First-principles data

r²SCAN run on Sc3AsO7 (C222_1) finished: conduction-band effective mass along a = 1.1 m_0, electron mass parallel to the c-axis = 1.5 m_0, electron effective mass along the b axis = 3.7 m_0
HSE run on ordered MoSe0.5S1.5 (P3m1) finished: calculated minimum direct energy gap = 1.62 eV, calculated band gap including spin-orbit coupling = 1.16 eV [observed: MoSe0.5S1.5 (alloy, P63/mmc): optical gap 1.79 eV (1 layer, photoluminescence)]
r²SCAN run on Ag2NiCr2S6 (C2/m) finished: B_0 = 49 GPa
r²SCAN run on YCo6Si6 (P6/mmm) finished: optical reflectivity R at 450 nm = 47 %, optical reflectivity R at 550 nm = 32 %, optical reflectivity R at 633 nm = 42 %, optical reflectivity R at 650 nm = 46 %